Calculated properties

According to HSE06, Bi2 Ca1 O6 Sn1 in R-3 ((0001)-plane biaxial strain: +0.75%) has a computed smallest valence-to-conduction band gap at the same k-point of 4.064 eV. At the rev-vdW-DF2 level, ordered Mo0.5W0.5S2 in P-6m2 ((0001)-plane biaxial strain: -0.8%) shows an out-of-plane strain normal to (0001) of 0.332 %. According to PW91, Cd1 Mg2 S4 Zn1 in P3m1 has a computed E_g of 1.97 eV. According to PET-MAD-S 1.6 (machine-learned potential), anhydrite (calcium sulfate) ((010)-plane biaxial strain: -1.5%) has a mean atomic volume of 12.4 Å³/atom. In the lab, unstrained CaSO4 (Cmcm) shows a volume of 12.63 Å³/atom (diffraction). At the optB88-vdW level, Se6 Sn2 Ti1 in C2/m shows a formation energy from the elements of -0.54 eV atom⁻¹. At the GGA-PBEsol level, L12 MgAg3 in Pm-3m shows a density of 8.524 g cm⁻³, a nearest-neighbor distance averaged over all atoms of 2.883 angstrom, a lattice constant a of 4.077 angstrom and a mean distance d_avg of the 12 nearest atoms from the Ag site of 2.883 angstrom. In the lab, it shows a = 4.109 Å (diffraction). According to PBE0@PBE, monoclinic hafnium oxide has a computed E_g of 6.62 eV. Measurements on HfO2 (P21/c) find a band gap of 6.0 eV (monoclinic, approximate). According to GGA-PBE, C1 O1 Sc2 in P-6m2 has a mean atomic volume of 14.1 Å³/atom. At the GGA-PBE level, Sc2YInN4 in Pmm2 shows a computed E_g of 0.75 eV. According to GGA-PBEsol, LaSb2 in Cmcm (+0.5% biaxial strain in the (001) plane) has an electronic density of states near the Fermi level (within about 0.2 eV) of 0.512 states/eV per atom, an E_strained − E_unstrained of 0.244 meV atom⁻¹ and an average of the two in-plane principal stresses (tension taken as positive) of 0.409 GPa. At the GGA-PBEsol level, Al1 N4 Y3 in Cmmm shows a density of 5.582 g cm⁻³, a nearest-neighbor distance averaged over all atoms of 2.302 angstrom, a lattice constant a of 6.596 angstrom, a unit cell dimension b of 9.523 angstrom, a lattice parameter c of 3.313 angstrom and a mean distance d_avg of the 6 nearest atoms from the Al site of 2.283 angstrom. At the SevenNet-l3i5 (machine-learned potential) level, Ge3Si3N8 in R3 shows a softest optical mode frequency at q = 0 (negative if unstable) of 162.8 cm⁻¹. According to MACE-MPA-0 (machine-learned potential), L11 NiCu in R-3m ((0001) in-plane biaxial strain of -3.6%, no out-of-plane cell relaxation) has an E_strained − E_unstrained of 44.05 meV atom⁻¹ and an average of the two in-plane principal stresses (tension taken as positive) of -19.40 GPa. According to RPBE, Al2 Bi1 Lu1 O6 in R32 has a harmonic mean of the directional hole effective masses of 1.249 m0. According to GGA-PBEsol, Hf1 O6 Sr2 Ti1 in P4/mmm (+1% uniaxial deformation along [100], cell otherwise fixed) has an average electron effective mass of 0.64 m0. According to GGA-PBEsol, anatase-type zirconia ((001)-plane biaxial strain: -1%) has a lattice constant a of 3.961 angstrom, a lattice parameter c of 10.80 angstrom, a density of 4.828 g cm⁻³, a nearest-neighbor distance averaged over all atoms of 2.054 angstrom, a minimum first-shell distance around Zr of 2.054 angstrom and a largest Zr–ligand distance in the first coordination shell of 2.157 angstrom. Measurements on unstrained ZrO2 (monoclinic, P21/c) find a density of 5.65 g/cm³. According to r²SCAN, Ga3 Ge2 in P4/mbm (remark: doubtful) has a Ga-site bond distance averaged over the first neighbor shell of 2.849 angstrom. According to GGA-PBEsol, α-aluminum hydride ((10-10) in-plane biaxial strain of -2.25%, no out-of-plane cell relaxation) has a nearest-neighbor distance averaged over all atoms of 1.711 angstrom, a minimum first-shell distance around Al of 1.708 angstrom and a largest Al–ligand distance in the first coordination shell of 1.721 angstrom. According to PET-OMat-S (machine-learned potential), ordered In0.5Al0.5N in Pna21 has a relative energy vs. the Cm polymorph of -80.94 meV atom⁻¹. According to GGA-PBE, Pb4C3Ge in Cm has a density of 9.195 g cm⁻³, a nearest-neighbor distance averaged over all atoms of 2.108 angstrom, a lattice constant a of 12.42 angstrom, a unit cell dimension b of 2.945 angstrom, a lattice parameter c of 9.476 angstrom and a β (conventional cell) of 102.4 °. According to rVV10, Cu1 Li1 Na2 Se2 in P-6m2 ((0001) in-plane biaxial strain of +1%, no out-of-plane cell relaxation) has a computed smallest valence-to-conduction band gap at the same k-point of 0.197 eV. At the LDA level, ordered W0.5Mo0.5N in P3m1 shows an electronic density of states near the Fermi level (within about 0.2 eV) of 0.639 states/eV per atom. According to revPBE, beta-iron monoboride in Pnma ((001)-plane biaxial strain: +1%) has a computed E_g of 0.00 eV. Measurements on unstrained FeB (Pnma) find a band gap of 0 eV (a metal, no gap). At the rVV10 level, diamond cubic silicon in Fd-3m shows a bulk elastic modulus of 87 GPa. Measurements on it find a bulk modulus of 99 GPa (experimental reference value).